Simulation summary

TiTaN2 [P-6m2]
functional: DFT (PBEsol)
D(E) averaged from about 0.2 eV below to about 0.2 eV above E_F: 0.427 states/eV per atom
average band velocity magnitude at E_F: 3.963 10⁵ m/s

HfTiN [Cmmm], -1% uniaxial strain along [100]
functional: r2SCAN meta-GGA
D(E) averaged from about 0.2 eV below to about 0.2 eV above E_F: 0.426 states/eV per atom
strain energy: 1.511 meV atom⁻¹
uniaxial stress σ (positive in tension): -3.479 GPa

CuBiTe2 [No. 166]
functional: WC
D(E) averaged from about 0.2 eV below to about 0.2 eV above E_F: 0.324 states/eV per atom
average band velocity magnitude at E_F: 6.571 10⁵ m/s

Fe [No. 225]
functional: rev-vdW-DF2
remark: doubtful
D(E) averaged from about 0.2 eV below to about 0.2 eV above E_F: 1.672 states/eV per atom
average band velocity magnitude at E_F: 3.693 10⁵ m/s
VRH shear modulus G: 184.0 GPa
isotropic Young's modulus in the Voigt–Reuss–Hill (VRH) scheme: 458.3 GPa
C11: 448.0 GPa
C12: 225.7 GPa
experiment: Fe (bcc, Im-3m): Young's modulus = 197 GPa; Fe (α, Im-3m): shear modulus = 82 GPa (293 K)

rutile CuF2 [No. 136], (001) biaxial strain, ε = -2.4%
functional: DFT (PBEsol)
D(E) averaged from about 0.2 eV below to about 0.2 eV above E_F: 0.463 states/eV per atom
spin polarisation of the electronic states near the Fermi level: -97.49 %
maximum site-projected spin moment: 0.729 Bohr magnetons
strain energy: 3.462 meV atom⁻¹
direction-averaged in-plane stress σ_ip (positive for tension): -2.157 GPa
experiment: CuF2 (P21/c): ordered moment = 0.75 μB (for Cu, at 1.9 K, by neutron diffraction, on a powder)

TiWS2Se2, sheet
functional: DFT (PBE)
D(E) averaged from about 0.2 eV below to about 0.2 eV above E_F: 0.587 states/eV per atom

PtPd5Ge2Si [No. 6], uniaxial [100] strain of +2%
functional: DFT (PBE)
D(E) averaged from about 0.2 eV below to about 0.2 eV above E_F: 0.223 states/eV per atom
strain energy: 1.218 meV atom⁻¹
uniaxial stress σ (positive in tension): 1.313 GPa

TiMo [No. 166], at a pressure of 6 GPa
functional: r2SCAN meta-GGA
D(E) averaged from about 0.2 eV below to about 0.2 eV above E_F: 1.090 states/eV per atom
average band velocity magnitude at E_F: 4.502 10⁵ m/s